Crystal; Symmetry; System; Functional; Remark; Formation energy [eV/atom]; measured
InGaAs2; Cm; -; PET-OMAD-S (machine-learned potential); -; -0.24; -
Ti3Sn2Sb2; C2/m, #12; -; PBEsol; -; -0.26; -
VMnP; P4/nmm, #129; -; PBEsol; doubtful: it includes the strain energy of another functional's geometry; -0.77; -
Pb6SnS7; R-3m, #166; -; AM05; doubtful: it includes the strain energy of another functional's geometry; -0.48; -
NbWTe4; P-6m2, #187; -; r2SCAN; doubtful: it includes the strain energy of another functional's geometry; -0.31; -
Ta3Nb4VC5N3; Cm, #8; -; r2SCAN+SOC; doubtful: it includes the strain energy of another functional's geometry; -0.66; -
GeO2; P63/mmc, #194; -; PBE; -; -1.47; GeO2 (phase not stated): formation enthalpy -138.7 kcal/mol (crystalline)
orthorhombic RuB2; -; -; r2SCAN; -; -0.31; -
LuAl3; P63/mmc, #194; -; PBEsol; -; -0.40; -
GaAlNP; R3m, #160; -; LDA; doubtful: it includes the strain energy of another functional's geometry; -0.48; -
TaTi2NbO8; Pmmm, #47; -; PBEsol; doubtful; -2.92; -
Lu4Ag2LiCuS8; Cm, #8; -; PBEsol; -; -1.49; -
CdZnPF; P-6m2, #187; -; r2SCAN; doubtful: it includes the strain energy of another functional's geometry; -1.03; -
Ge3N4; I-43d; -; PBE; doubtful: it includes the strain energy of another functional's geometry; 0.08; Ge3N4 (phase not stated): formation enthalpy -15.7 kcal/mol, or -0.0973 eV/atom (298 K)
Ru4Cu3Al3; C2/m, #12; -; PBEsol; -; -0.14; -
HfZr3O8; Immm; -; MACE-MPA-0 (machine-learned potential); -; -3.54; -
GeBiSbTe4; R3m; -; r2SCAN; doubtful: it includes the strain energy of another functional's geometry; -0.13; -
Cs2PbCdBr3Cl3; Cmmm, #65; -; PET-OMat-S (machine-learned potential); -; -1.53; -
cubic TaC; -; -; RPBE; -; -0.64; formation enthalpy -34 kcal/mol (298 K)
willemite-II Si3N4; I-43d, #220; -; PBE; doubtful; -1.00; Si3N4 (β, P63): formation enthalpy -852 kJ/mol
ZrSc5GaTe2; Amm2, #38; -; PBEsol; -; -0.77; -
Ga2Al4P2Sb3As; P1; -; r2SCAN; -; -0.41; -
Si3AsP2; -; sheet; LDA; -; -0.07; -
InAlSSe; Pm, #6; -; PBE+D3(BJ); -; -0.63; -
InGaP2N4O2; P1, #1; -; SevenNet-l3i5 (machine-learned potential); -; -0.68; -
HfZrSiGeO8; I-4m2, #119; -; PBE; -; -2.85; -
TiPtSi2; Pmc21, #26; -; PBE; -; -0.51; -
Au2O3; Fdd2; -; PBEsol; doubtful; -0.16; formation enthalpy -13 kJ/mol (by differential scanning calorimetry)
CoWP; Pnma, #62; -; PBE; -; -0.45; -
KAgO2; P21/c, #14; -; MACE-MPA-0 (machine-learned potential); -; -0.70; -
PtSTe; P3m1, #156; two-dimensional (2D) nanosheet, 1 layer; PBE; doubtful: it includes the strain energy of another functional's geometry; -0.25; -
MgZn4SSe4; R3m; -; PET-OMat-S (machine-learned potential); -; -0.82; -